DFT results

Formula  Space group  System  Method  Remark  Result  measured
barium gallium silicide Ba2Ga3Si  P-6m2  neutral vacancy on the Ga sublattice (VGa) (site 1 of 3), vs. pure elements, 24 atoms/cell  PBEsol  doubtful  formation energy 1.51 eV  -
Pt-Cu compound Pt5Cu  C2/m  -  SevenNet-l3i5 (machine-learned potential)  -  atomic volume 15.2 Å3/atom  -
Ra2Mg2SbPH2  Pm  -  r2SCAN  -  electron effective mass 0.34 m0  -
Zn7SSe6  Imm2  neutral vacancy on the Zn sublattice (VZn) (site 2 of 4), simulation box of 28 atoms  r²SCAN+D4  doubtful  total spin moment m_s of the cell 0.272 μ_B; highest spin moment of any atom 0.097 μ_B  -
Ca-Y-Rh-Sn compound CaYRh4Sn2  P-6m2  -  r2SCAN  -  unit-cell edge length a 4.460 Å; c-axis lattice parameter 9.165 Å; crystallographic density D_x 8.182 g/cm3; average nearest-neighbor distance 2.744 Å; separation of the closest pair of atoms 2.652 Å  -
Al2Se2S3  C2/m  -  r²SCAN+D3(BJ)  -  atomic volume 22.5 Å3/atom  -
RbH3O2  Cmc21  Na replacing Rb (NaRb), 1 of 6 replaced  HSE06  -  unit-cell edge length a 4.116 Å; unit cell dimension b 11.43 Å; c-axis lattice parameter 5.871 Å; average distance from the dopant site to its 22 nearest neighbors 2.983 Å; volumetric strain based on volume per atom -3.323 %  -
Au-Cu compound Au3Cu2  I4/mmm  (110)-oriented surface, 4.0 Å slab  HSE06  doubtful: it includes the strain energy of another functional's geometry  surface energy σ 1.12 J m⁻²  Cu0.4Au0.6 (alloy): mean surface energy 0.91 J/m² (1123 K)
zirconium nitride Zr6N5  C2/m  (110)-oriented surface, 9.3 Å slab  TASK  -  work function 2.76 eV  -
Zr2CuZn6  -  (0001) film, about 11 Å thick (on the ordered crystal's own axes), with Ag for the outermost Zn  r2SCAN  -  density of electronic states g(E) within roughly 0.2 eV on either side of the Fermi level 0.574 states/eV per atom  -
Na2Ga2GeS6  Fdd2  Si replacing Ge (SiGe), 1 of 4 replaced  sX-LDA  -  computed widest DOS gap near the Fermi level E_F 3.362 eV; computed E_gap (HOMO-LUMO) 3.362 eV  undoped Na2Ga2GeS6 (Fdd2): band gap 3.1 eV
scandium selenide Sc5Se4  I4/m  P replacing Se (PSe), 1 of 12 replaced  r²SCAN+SOC  doubtful: it includes the strain energy of another functional's geometry  energy of substitution 0.16 eV  -
SnGeSSe3  P3m1  neutral S-on-Sn antisite (next to 3 S and 3 Se), 36-atom cell  HSE06+D3(BJ)  -  computed widest DOS gap near the Fermi level E_F 0.728 eV; computed E_gap (HOMO-LUMO) 0.728 eV  -
Pt-Zn-Co compound PtZn5Co3  Imm2  -  r2SCAN  -  net magnetic moment μ 0.46 μ_B/atom  -
magnesium manganese fluoride MgMn2F6  R-3  (0001)-oriented surface, 10.1 Å slab  PBEsol+SOC  -  highest spin moment of any atom 4.560 μ_B; maximum absolute m_orb over all atomic sites 0.001 μ_B  -
TiGeO4  Pmmm  F replacing O (FO) (next to 1 Ge and 2 Ti), 1 of 24 replaced  PBEsol+DMFT  -  largest local d moment surviving at long times in the paramagnet 0.647 μ_B; maximum equal-time d-shell moment 1.313 μ_B  -
Ga4N3P  R3m  (11-20) surface, 5.0 Å film  r²SCAN+SOC  -  computed energy band gap 1.08 eV  -
bcc Ta (311)  -  5.4 Å slab  r2SCAN  -  average nearest-neighbor distance 2.676 Å; distance between the top and bottom atomic planes of the slab 4.467 Å; separation of the closest pair of atoms 2.560 Å  -
Ti3Te4  -  (110) film, about 7 Å thick  PBEsol  -  density of electronic states g(E) within roughly 0.2 eV on either side of the Fermi level 0.960 states/eV per atom  -
BaAgTeF  P4/nmm  Cd replacing Ag (CdAg), 25% Cd-doped  PBEsol  doubtful: the cells may be in different spin or electronic states, so their differences needn't come from the stated change  computed widest DOS gap near the Fermi level E_F 1.213 eV  -
Ir-Pt compound IrPt8  I4/mmm  (110)-oriented surface, 11.7 Å slab  HSE06  -  work function 5.74 eV  -
RbMgH2F  P4/mmm  neutral interstitial H (H_i), vs. pure elements, 40 atoms/cell  HSE06  doubtful: it includes the strain energy of another functional's geometry  formation energy 2.94 eV  -
Sr3Ga3Ge2NbO14  P321  Al replacing Ga (AlGa), 1 of 6 replaced  r²SCAN+rVV10  -  energy of substitution -2.96 eV  -
barium platinum arsenide BaPt3As  Cmcm  -  r²SCAN-L  -  density of electronic states g(E) within roughly 0.2 eV on either side of the Fermi level 0.514 states/eV per atom  -
K2IrF6  P-3m1  -  PBEsol  -  density of electronic states g(E) within roughly 0.4 eV on either side of the Fermi level 0.566 states/eV per atom; spin polarization near the Fermi level -59.15 %; highest spin moment of any atom 0.550 μ_B  -
Fe-Pt-Ni compound Fe5Pt2Ni5  C2/m  -  MACE-MPA-0 (machine-learned potential)  -  isotropic shear modulus μ (Hill approximation) 86.27 GPa; Young's modulus E in the Hill approximation 225.9 GPa; Poisson's ratio from the Hill-averaged bulk and shear moduli 0.309; v_L (polycrystal) 5.374 km/s; transverse acoustic velocity v_T in polycrystalline form 2.823 km/s; Debye temperature from elastic constants 407.1 K  -
La2CrO6  C2/c  -  GW (G₀W₀@PBEsol)  -  computed direct band gap 4.433 eV  band gap 2.39 eV (powder, diffuse reflectance absorption edge)
Mg-V-Ru compound MgVRu2  P4/mmm  neutral vacancy on the vanadium sublattice (v_V), simulation box of 32 atoms  r2SCAN  -  density of electronic states g(E) within roughly 0.4 eV on either side of the Fermi level 0.801 states/eV per atom  -
Hf4ZrTiS2Se10  P1  -  MS-B86bl  doubtful: it includes the strain energy of another functional's geometry  energy relative to the composition-weighted average of Hf2TiSSe5 and Hf2ZrSSe5 in their Cm forms 2.097 meV per atom  -
manganese hafnium arsenide MnHfAs2  P-3m1  -  LDA  -  density of electronic states g(E) within roughly 0.4 eV on either side of the Fermi level 0.551 states/eV per atom; spin polarization near the Fermi level -12.93 %; highest spin moment of any atom 2.950 μ_B  -
La-Ir-Zn compound LaIrZn  P-6m2  -  r2SCAN  -  atomic volume 22.0 Å3/atom  -
Y3Sb2S  P-3m1  (10-10) surface, 14.4 Å film  r2SCAN  -  average nearest-neighbor distance 2.870 Å; distance between the top and bottom atomic planes of the slab 13.67 Å; separation of the closest pair of atoms 2.624 Å  -